DFT (PBE) predicts that SnCSi2O8 (C2, #5) (biaxial ε_∥ = +1.5%, (010) plane) has an effective mass of electrons of 0.69 m0. DFT (LDA) gives high-temperature Ru2Ge3 (biaxial ε_∥ = -0.75%, (001) plane) an effective mass of electrons of 2.05 m0. Measurements on unstrained CuInSe2 (I-42d) find a volume of 24.29 Å³/atom (diffraction). PBEsol+D3 gives CuAu-type copper indium selenide (biaxial ε_∥ = +1%, (001) plane) a volume per atom of 24.1 Å^3/atom. DFT (r2SCAN) predicts that Li2PdH4 (I4/mmm) (+1.5% biaxial strain in the (001) plane) has a strain energy of 0.675 meV/atom and a mean biaxial stress (tension positive) of 1.353 GPa. DFT (LDA) gives Zr2PbBaO6 (Pmm2, #25) (uniaxially strained by +1.5% along [001]) a volume per atom of 14.2 Å^3/atom. SevenNet-0 (machine-learned potential) gives Ba3O2Se (P-3m1, #164) a volume per atom of 26.4 Å^3/atom. PBE0@PBE gives MgCdZn2S4 (P3m1) (+0.75% uniaxial strain along [11-20]) a calculated band gap of 3.29 eV. Measurements on Fe (Im-3m) find a bulk modulus of 168 GPa (293 K). optB88-vdW gives bcc elemental iron (Im-3m, #229) a bulk modulus B_0 of 194 GPa. Stillinger-Weber (force field) predicts that Zn3S2Se (Imm2, #44) (ε_biax = -3% in the (010) plane, all other strains zero) has a strain energy of 23.44 meV/atom and a mean biaxial stress (tension positive) of -6.711 GPa. PBE+D3(BJ) gives Janus SnSSe (at a pressure of 1 GPa) a lowest zone-center optical phonon frequency (negative if imaginary) of 146.7 1/cm. DFT (PBEsol) gives Ni3Ru2Ta2Si8 (R3m, #160) (biaxial ε_∥ = +1.5%, (0001) plane) an average DOS within approximately ±0.4 eV of the Fermi level of 0.489 states/eV per atom, a strain energy of 3.471 meV/atom and a mean biaxial stress (tension positive) of 2.475 GPa. DFT (PBEsol) predicts that BaSrF4 (P4/nmm) (-0.5% biaxial strain in the (001) plane) has a volume per atom of 17.5 Å^3/atom.